Simulation summary

Ga7Ta8TcF48 (P1)
functional: HSE06
calculated energy band gap: 1.8 eV

Cu<sub>2</sub>CdSiTeS<sub>3</sub> (Cm, No. 8)
functional: DD-r2SCANH with spin-orbit coupling
calculated energy band gap: 1.8 eV

KPtGe<sub>2</sub> (Cmcm, No. 63)
functional: r2SCAN
calculated energy band gap: 0.0 eV

ilmenite-type MgSnO3 (R-3)
functional: HSE06
calculated energy band gap: 4.6 eV
measured: MgSnO3 (phase not stated): optical gap = 3.38 eV (film, direct allowed, spray-deposited from 1:1 Mg:Sn solution, annealed at 500 C, Tauc plot)

Ba7SnTa32O88 (P312)
functional: HSE06
calculated energy band gap: 3.4 eV

FeSn<sub>16</sub>(BF<sub>4</sub>)<sub>7</sub>F<sub>28</sub> (Cm, No. 8)
functional: HSE06
calculated energy band gap: 3.0 eV

KCuTe (P6<sub>3</sub>/mmc, No. 194)
functional: DD-r2SCANH with spin-orbit coupling
calculated energy band gap: 1.9 eV

MgPdIn<sub>3</sub> (P2<sub>1</sub>/c, No. 14)
functional: r2SCAN+rVV10
calculated energy band gap: 0.0 eV

SrZnO<sub>2</sub> (Pnma, No. 62)
functional: PBE0
calculated energy band gap: 4.6 eV
measured: SrZnO2 (Pnma): band gap = 3.95 eV (nanostructure, optical absorption edge)

Mg<sub>31</sub>ZnO<sub>32</sub> (Pm-3m, No. 221)
functional: r2SCAN0
calculated energy band gap: 7.8 eV

Na4Bi2O5 (P-1)
functional: HSE06
calculated energy band gap: 3.3 eV

Ba(SCN)Cl (P21/m)
functional: DD-r2SCANH with spin-orbit coupling
calculated energy band gap: 6.7 eV